First-principles data

Formula & Symmetry & System & Method & Volume [Å3/atom] & experiment \\
\hline
RuMnTe$_{4}$ (ruthenium manganese telluride) & P2/m & - & rVV10 & 26.0 & - \\
ordered In$_{0.4}$Al$_{0.6}$P$_{0.4}$Sb$_{0.6}$ & R3m & at p = 2 GPa & mBEEF & 26.9 & - \\
RhGa$_{3}$ intermetallic & Pm$\bar{3}$m & - & SCAN & 14.5 & RhGa3 (Cmc21): volume 15.56 Å³/atom (diffraction) \\
ordered ZnS$_{0.5}$Se$_{0.5}$ & R3m & - & AM05 & 21.0 & - \\
SbBPAs & Pmm2 & - & rev-vdW-DF2 & 21.7 & - \\
TiZr3SeTe7 & Pm & - & r2SCAN+D3(BJ) & 29.2 & - \\
Pd$_{3}$Sn intermetallic & I4/mmm & - & DFT (r2SCAN) & 16.0 & Pd3Sn (Pm-3m): volume 15.61 Å³/atom (diffraction) \\
Al7P3Bi2Sb2 & R3m & - & DFT (r2SCAN) & 26.1 & - \\
27R-SiC & R3m & (0001) biaxial strain, ε = -0.8% & GFN1-xTB (tight binding) & 11.1 & unstrained SiC (27-layer polytype, R3m): volume 10.34 Å³/atom (diffraction) \\
VCl3 & R-3c & - & hybrid DFT (HSE06) & 21.7 & VCl3 (R-3): volume 22.62 Å³/atom (diffraction) \\
LaLu$_{2}$Cu intermetallic & P4mm & - & DFT-PBEsol & 25.2 & - \\
WZrMo2S8 & P-6m2 & - & vdW-DF2 & 21.1 & - \\
ordered Mg$_{0.5}$Zn$_{0.5}$Zr$_{2}$ & P4/mmm & - & BEEF-vdW & 21.9 & - \\
Ta2RuAl & Immm & - & DFT (r2SCAN) & 15.9 & - \\
La3Tl3SeS2Te3 & Cm & - & DFT-PBEsol & 32.4 & - \\
In5N2P3 & R3m & - & DFT-PBEsol & 21.1 & - \\
Zr$_{4}$V$_{3}$CrGe$_{4}$ (zirconium vanadium chromium germanide) & C2/m & at p = 5 GPa & DFT-PBEsol & 15.8 & - \\
TaCr$_{2}$C$_{2}$N & Amm2 & - & MACE-MPA-0 (machine-learned potential) & 9.2 & - \\
YFI$_{2}$ & P6$_{3}$/mmc & - & rVV10 & 28.3 & - \\
SrCaHgF$_{6}$ (strontium calcium mercury fluoride) & Imm2 & - & DFT-PBEsol & 14.5 & - \\
Co$_{5}$As (cobalt arsenide) & Cmmm & - & DFT-PBEsol & 10.7 & - \\
NbNi2 & Cmcm & -0.8% biaxial strain in the (001) plane & DFT (r2SCAN) & 12.9 & - \\
ordered In$_{0.75}$Al$_{0.25}$As$_{0.5}$Sb$_{0.5}$ & Cmm2 & - & mBEEF & 30.2 & - \\
FeMn$_{3}$Al$_{2}$ intermetallic & P4/mmm & - & DFT-PBEsol & 11.7 & - \\
GaSb$_{3}$SeTe$_{5}$ & Pm & - & r2SCAN+D3(BJ) & 30.7 & - \\
cubic inverse perovskite Ca$_{3}$GeO & - & +1.5% uniaxial deformation along [001] & DFT (LDA) & 19.9 & unstrained Ca3GeO (Pm-3m): volume 21.14 Å³/atom (diffraction) \\
Zn$_{2}$Ga intermetallic & P$\bar{3}$m1 & - & r2SCAN-L & 15.8 & - \\
LaInO$_{3}$ (lanthanum indium oxide) & P6$_{3}$/mmc & -1% uniaxial deformation along [11$\bar{2}$0] & vdW-DF3-opt1 & 15.6 & unstrained LaInO3 (Pnma): volume 13.97 Å³/atom (295 K, diffraction) \\
MAX-phase Zr$_{2}$InN & - & (0001) biaxial strain, ε = -0.75% & DFT-PBEsol & 16.9 & - \\
Hf$_{2}$ZrVN$_{4}$ (hafnium zirconium vanadium nitride) & Pmm2 & - & DFT (r2SCAN) & 11.0 & - \\
ZrTiZnIn intermetallic & P4mm & - & PET-OMat-S (machine-learned potential) & 18.9 & - \\
ordered In$_{0.5}$Al$_{0.5}$Sb & P3m1 & - & DFT-PBEsol & 31.7 & - \\